{"compound": "Ta4ReTe10", "space_group": "Cm, monoclinic", "system": "biaxial ε∥ = -1%, (001) plane", "method": "r²SCAN", "computed band gap [eV]": 0.00}
{"compound": "B20 RuGe", "space_group": "P213", "system": "+1.5% uniaxial strain along [001]", "method": "TASK", "remark": "doubtful: the gap is so narrow that the bands may be crossed or inverted", "computed band gap [eV]": 0.11, "experimental value": "unstrained RuGe (B20 cubic, P213): band gap = 0.15 eV (ceramic, electrical resistivity)"}